DFT results

Q: What does CHGNet 0.3.0 (machine-learned potential) give for Ni5Co (#189) (under biaxial strain of +2% in the (0001) plane)?
A: The ΔE vs. the undeformed cell is 8.277 meV per atom and the mean in-plane stress σ∥ (positive = tensile) is 5.665 GPa.

Task: estimate the PET-MAD-S 1.6 (machine-learned potential) result for B2AsBi (#160).
Answer: Hill-averaged shear modulus GH 82.99 GPa, VRH Young's modulus 195.7 GPa, C11 218.3 GPa, C12 47.34 GPa, C13 32.77 GPa and C33 251.9 GPa

Q: What does PBEsol give for PdNi3PtZr (#8) (ordered Cm structure with 33% unlike-atom pairs)?
A: The volume per atom is 13.4 Å³/atom.

Task: estimate the HSE06 result for Hg5CdS5Se (#156).
Answer: me* 0.05 m_e

Q: What does PBEsol give for cesium diuranate (#12) (under biaxial strain of +0.75% in the (001) plane)?
A: The low-frequency dielectric constant is 14.4.

Q: What does PBEsol+U give for MnLaSbO6 (#149) (under an applied pressure of 3 GPa)?
A: The largest atomic spin magnetic moment is 2.870 Bohr magnetons.

Task: estimate the rev-vdW-DF2 result for rhodium dioxide (#166) (in the CoO2 lattice).
Answer: total magnetic moment per atom 0.22 μ_B/atom

Task: estimate the PBEsol result for orthorhombic bismuth selenide (#62) ([010] axis strained uniaxially by +0.75%).
Answer: me* 0.19 m_e
Experiment gives unstrained Bi2Se3 (R-3m) an electron mass of 0.155 m_e.

Task: estimate the PBEsol result for cesium hexafluorouranate(V) (#148).
Answer: E_form -3.43 eV atom⁻¹
Experimentally, CsUF6 (R-3) has a formation enthalpy of -2739 kJ/mol, or -3.549 eV/atom (298.15 K, solution calorimetry).

Q: What does PBEsol give for SnTiBa2O6 (#123)?
A: The softest optical mode frequency at q = 0 (negative if unstable) is -234.3 cm^-1, the one-third of the trace of the high-frequency dielectric tensor is 5.488, the n∞ (orientational average) is 2.343 and the birefringence Δn (ne − no) is -0.031.

Q: What does r²SCAN give for TiHfPb2O6 (#225)?
A: The volume per atom is 13.1 Å³/atom.

Task: estimate the r²SCAN result for Ir2GaHf (#225) (in the HfMnIr2 lattice).
Answer: mean NN distance 2.742 angstrom and Ga-site bond length averaged over the 8 nearest neighbours 2.742 angstrom

Task: estimate the PET-OMat-S (machine-learned potential) result for GaNi5As (#123).
Answer: Hill-averaged shear modulus GH 69.24 GPa, VRH Young's modulus 182.9 GPa, C11 230.9 GPa, C12 126.3 GPa, C13 147.5 GPa and C33 224.9 GPa

Task: estimate the SCAN result for Al3In2As3Sb2 (#44).
Answer: calculated Eg (direct) 0.572 eV

Task: estimate the mBEEF result for PtCo4Fe (#191).
Answer: total magnetic moment per atom 1.77 μ_B/atom

Q: What does DD-r²SCANH give for FeAcLiH6 (#156)?
A: The calculated Eg (direct) is 2.502 eV.

Q: What does PET-OMat-S+D3(BJ) (machine-learned potential) give for CdRb2CsF5 (#71) (under biaxial strain of -2.25% in the (100) plane)?
A: The volume per atom is 20.8 Å³/atom.

Q: What does PBEsol give for B6NP5 (#25) (under biaxial strain of +3% in the (001) plane)?
A: The volume per atom is 11.0 Å³/atom.

Task: estimate the MACE-MPA-0 (machine-learned potential) result for BiCaO2Br (#12) (remark: without LO-TO splitting).
Answer: highest optical phonon frequency at Γ 537 cm^-1

Task: estimate the PBEsol result for Ga4NAs3 (#25).
Answer: density of states within about 0.2 eV of the Fermi energy 0.039 states/eV per atom

Q: What does HSE06 give for PbCs2F2Br4 (#12)?
A: The calculated Eg (direct) is 2.393 eV.

Task: estimate the LDA result for Cs2Rb2Mg4Sb3As (I4mm).
Answer: E_form -0.65 eV atom⁻¹

Task: estimate the r²SCAN result for YLaGeN2O2 (#156).
Answer: E_form -1.98 eV atom⁻¹

Task: estimate the PET-MAD-S 1.6 (machine-learned potential) result for Zn2Mg2SrBaN4 (#38).
Answer: E_form -0.37 eV atom⁻¹